Simulation summary

We ran GGA-PBEsol on the (100) Al3 N4 Y1 surface [C2/m] (film thickness 19.8 Å) and found that its valence band maximum below the vacuum level is 3.7 eV.

When the (112̄0) F6 Fe1 Li1 Rb2 surface [P3̄m1] (film thickness 9.1 Å) is calculated with GGA-PBEsol, the valence band maximum below the vacuum level is 5.7 eV.

We ran r²SCAN on the (100) surface of BAl2P2As [Imm2] (9.2 Å film) and found that its valence band maximum below the vacuum level is 5.7 eV.

When the (001) surface of TiO2 [Pnma] (4.5 Å film) is calculated with GGA-PBE, the valence band maximum below the vacuum level is 6.4 eV. Experiment gives TiO2 (P42/mnm) an ionisation energy of 7.36 eV (single crystal, (001) face, photoelectron spectroscopy).

When the (10-10) surface of wurtzite CdS [P63mc] (3.6 Å film) is calculated with HSE06@PBE, the valence band maximum below the vacuum level is 6.5 eV. In experiments on CdS (P63mc), the ionisation energy is 7.26 eV (photoemission).

We ran GGA-PBE on the (100) In2 S1 Se1 surface [Pmn2₁] (film thickness 8.2 Å) and found that its valence band maximum below the vacuum level is 5.7 eV.

When the (100) Bi1 Cu1 O1 Se1 surface [P4/nmm] (film thickness 7.7 Å) is calculated with HSE, the valence band maximum below the vacuum level is 4.7 eV.

When the (010) surface of TiGeO4 [Cmmm] (12.9 Å film) is calculated with DFT-LDA, the valence band maximum below the vacuum level is 8.1 eV.

We ran GGA-PBE on the (101̄0) Pb3 S1 Te2 surface [P3̄m1] (film thickness 11.7 Å) and found that its valence band maximum below the vacuum level is 4.6 eV.

We ran GGA-PBEsol on a 2D form of S6 Sn2 Ti1 and found that its valence band maximum below the vacuum level is 6.4 eV.

We ran GGA-PBEsol on the (112̄0) B4 magnesium oxide surface (film thickness 9.9 Å) and found that its valence band maximum below the vacuum level is 5.7 eV. Experiment gives MgO (Fm-3m) an ionisation energy of 6.7 eV (MIES).

We ran GGA-PBEsol on the (110) chalcopyrite magnesium silicon nitride surface (film thickness 6.5 Å) and found that its valence band maximum below the vacuum level is 5.3 eV.

When a 2D form of Bi2 Ge2 Se5 [P3̄m1] (N = 2 layers) is calculated with PBE0@PBE, the valence band maximum below the vacuum level is 5.8 eV.

When the (0001) surface of β-Ge3N4 [P63/m] (7.7 Å film) is calculated with GGA-PBE, the valence band maximum below the vacuum level is 5.9 eV.

We ran DFT-LDA on the (110) F1 H3 Na4 surface [P4/mmm] (film thickness 9.6 Å) and found that its valence band maximum below the vacuum level is 4.6 eV.

When the (112̄0) Mg1 O3 Zn2 surface [P3m1] (film thickness 9.7 Å) is calculated with GGA-PBE, the valence band maximum below the vacuum level is 5.6 eV.